First-principles data

When Co3Pd2Cu4H5 (I4/mmm, #139) is calculated with DFT-r2SCAN, the heat of formation is 0.04 eV atom⁻¹.
We ran DFT-r2SCAN on Ba2SnO3 (P63, #173) and found that its net spin moment is 0.00 μB/atom.
We ran PBEsol+DMFT at 600 K with a fixed double counting on Li7Fe4Co4As8 (Pmm2, #25) (double counting: fixed, kelvin: 600) and found that its proportion of states on the magnetic ions at the poorer edge of the DMFT band gap, defined as 0 if the gap is absent or set by a broad band is 0.00 %.
We ran DFT-r2SCAN on the GaVO4(1 1 2) surface (I-4, #82) and found that its surface energy γ is 0.71 J/m^2.
When ZnGe2P2 (I41/amd) is calculated with r2SCAN+rVV10, the volume is 20.4 Å³/atom.
We ran r2SCAN+DMFT at 600 K with a fixed double counting, paramagnetic on Ba2NbMoO6 (Pm-3m, #221) (double counting: fixed, bands: r2scan, kelvin: 600) and found that its theoretical paramagnetic-phase band gap from dynamical mean-field theory is 0.0 eV, its largest long-time local moment (z component, paramagnetic DMFT) is 1.85 μ_B and its largest instantaneous local magnetic moment along one axis from DMFT is 2.36 μ_B.
When WN2 (P-6m2, #187) is calculated with DFT-PBEsol, the volume is 9.4 Å³/atom. Experimentally, WN2 (R-3m) has a volume of 13.18 Å³/atom (diffraction).
We ran DFT-HSE06 on MgF2 (P-62m, #189) and found that its theoretical direct band gap is 8.93 eV. As measured, MgF2 (P42/mnm) has a band gap of 12.0 eV.
When CuGe2O5 (Pmma, #51) is calculated with DFT-r2SCAN, the D_calc is 6.15 g/cm³, the E_hull (compound itself excluded from the hull) is 63 meV/atom and the cohesion energy is 4.73 eV atom⁻¹.
We ran DFT-r2SCAN on Ca3Ru (Cmcm, #63) and found that its D_calc is 2.59 g/cm³, its E_hull (compound itself excluded from the hull) is 66 meV/atom, its cohesion energy is 3.07 eV atom⁻¹ and its DOS at the Fermi level is 0.46 per eV per atom.
We ran r2SCAN+rVV10 on SbAsSe4 (P-3m1) and found that its D_calc is 5.74 g/cm³, its E_hull (compound itself excluded from the hull) is 100 meV/atom, its cohesion energy is 2.86 eV atom⁻¹ and its DOS at the Fermi level is 0.53 per eV per atom.
When the NaRaP(0 0 1) surface (Pnma, #62) is calculated with DFT-r2SCAN, the ionization potential (IP) is 2.17 eV.